DFT results

crystal & space group & system & lab value & functional & remark & result \\
\hline
YHf2N3 & P-3m1, No. 164 & +1% uniaxial strain along [0001] & - & r²SCAN & - & length of lattice vector a 3.255 Å; c 8.166 Å; crystal density 10.81 g/cm³; nearest-neighbor distance averaged over all atoms 2.282 Å; minimum distance from Hf to its nearest neighbors 2.241 Å; largest Hf–ligand distance in the first coordination shell 2.299 Å \\
CaScAu2Pb2 & P-3m1 & - & - & mBEEF & - & DOS near EF (about ±0.2 eV) 0.511 states/eV per atom \\
LiYNiSi & F-43m & on the lattice of LiYPdSi & - & AM05 & - & lowest ω_opt(Γ) (< 0 if imaginary) 133.6 cm-1 \\
quartz (silica) & P3221, No. 154 & -1% biaxial strain in the (0001) plane & unstrained SiO2 (P3221): volume 12.57 Å³/atom (diffraction) & GGA-PBEsol & - & average volume per atom 13 A^3/atom \\
RuPt3Ni2 & P3m1, No. 156 & - & - & r²SCAN & - & ΔEf 0.1 eV per atom \\
Nb5Ni & P4/mmm, No. 123 & - & - & HSE & - & computed VBM–CBM gap 0.0 eV \\
BaSrGe & F-43m, No. 216 & on the lattice of BaSrSi & - & HSE & - & computed VBM–CBM gap 0.6 eV \\
Au3Cu & Pm-3m, No. 221 & +1.2% shear strain between [110] and [001] & - & HSE & - & lowest ω_opt(Γ) (< 0 if imaginary) 83.47 cm-1 \\
Mn2Ge & P63/mmc, No. 194 & -1% biaxial strain in the (0001) plane & - & r2SCAN+rVV10 & - & average volume per atom 13 A^3/atom \\
Ca3SnF2 & Cmcm, No. 63 & +1.6% biaxial strain in the (001) plane, other dimensions held & - & GGA-PBEsol & doubtful & ⟨ε∞⟩ 11.01; n_avg (long-wavelength limit, mean over directions) 3.318 \\
AlB3N3Sb & R3m, No. 160 & - & - & GGA-PBEsol & without LO-TO splitting & top zone-centre optical mode 1208 cm-1 \\
Au2SiSb & R-3m, No. 166 & - & - & PET-OMAD-S (machine-learned potential) & - & elastic stiffness c11 152.8 GPa; elastic stiffness c12 93.72 GPa; elastic stiffness c13 92.26 GPa; elastic stiffness c33 127.0 GPa; elastic stiffness c44 37.47 GPa \\
lithium orthotantalate & C2/m, No. 12 & +2% biaxial strain in the (001) plane & - & MACE-MPA-0 (machine-learned potential) & - & strain energy Es 4.674 meV/atom; direction-averaged in-plane stress σip (positive for tension) 3.678 GPa \\
In3GaAs4 & Pmm2, No. 25 & - & - & PET-MAD-S 1.6 (machine-learned potential) & - & ΔEf -0.4 eV per atom \\
SrNiSnGe2 & I4mm, No. 107 & - & - & r2SCAN+rVV10 & - & ΔEf -0.4 eV per atom \\
Sn3SSeTe & I4mm, No. 107 & - & - & HSE & - & average volume per atom 29 A^3/atom \\
Ga3AlN3As & Pm, No. 6 & +2.4% biaxial strain in the (001) plane, other dimensions held & - & SevenNet-0 (machine-learned potential) & - & strain energy Es 11.51 meV/atom; direction-averaged in-plane stress σip (positive for tension) 5.126 GPa \\
trigonal BaSi2 & P-3m1 & +5.4% shear strain between [0001] and [1-100] & BaSi2 (orthorhombic, Pnma): highest zone-centre phonon 486 cm⁻¹ (film, Raman microscopy) & GGA-PBEsol & without LO-TO splitting & top zone-centre optical mode 425 cm-1 \\
Ti4MoV3C4 & R3m, No. 160 & - & - & HSE & - & DOS near EF (about ±0.4 eV) 0.474 states/eV per atom \\
VMnRu2 & P4/mmm & - & - & MACE-MPA-0 (machine-learned potential) & - & incompressibility 222 GPa \\
Rb3CrO3F3 & R3 & - & - & HISS & - & average volume per atom 18 A^3/atom \\
Zn5Se3Te2 & C2/m & - & - & PET-OMAD-S (machine-learned potential) & - & ΔEf -0.3 eV per atom \\
Sn3O2I2 & C2/m, No. 12 & - & - & rVV10 & - & average volume per atom 28 A^3/atom \\
SrMgZnGa2 & I-4m2, No. 119 & - & - & HISS & - & DOS near EF (about ±0.2 eV) 0.373 states/eV per atom \\